Computed values

compound  space group  system  theory  remark  computed band gap [eV]  lab value
WSnS4  Pmmn  sheet, 3 layers  HISS  -  0.00  -
orthorhombic Br7CsLuY  Amm2  -  r²SCAN  -  3.45  -
tetragonal lanthanum oxybromide (LaOBr)  P4/nmm  -  HSE06  doubtful: it relaxed to a cell whose proportions differ from the given one's by over 8%  5.52  band gap = 5.35 eV (powder, diffuse reflectance)
monoclinic Ag2Au6Zn3 (100) surface  C2/m  film thickness 9.2 Å  HSE03  -  0.00  -
orthorhombic Bi2Pd5Sr (001) surface  Immm  film thickness 17.2 Å  HSE06  -  0.00  -
MoPd3  R-3m  (11-20) surface, 6.9 Å film  vdW-DF-cx  -  0.00  -
CaYPt4Sn2  P-6m2  (11-20) surface, 4.5 Å film  HSE06  -  0.00  -
TaW6  -  (10-10) surface slab, ~10 Å thick ({541} of the parent cubic lattice), outermost W replaced by Mo  HISS  -  0.00  -
rhombohedral Mg2S4TeZn3 (11-20) surface  R3m  film thickness 3.9 Å  HSE12+SOC  -  3.64  -
monoclinic S2Se4Sn2Zr  C2/m  -  r2SCAN+rVV10  -  0.53  -
Sc2Te3  C2/m  (010) surface, 18.2 Å film  PBEsol  doubtful: the gap is so narrow that the bands may be crossed or inverted  0.08  -
FGeSr  -  (11-20) surface slab, slab thickness of about 8 Å, indexed in the ordered cell, Ge atoms nearest the surface replaced with Sn  BLYP  -  0.33  -
monoclinic LaLu3SSeTe2  Pm  -  r²SCAN  -  0.00  -
Y6Au5Sn  Cmmm  (010) surface, 15.2 Å film  HSE06  -  0.00  -
tetragonal Cd4MnS4Se (100) surface  I-4  film thickness 9.2 Å  HSE06  -  2.19  -
orthorhombic CoRuZn6  Pmm2  -  HSE06  -  0.00  -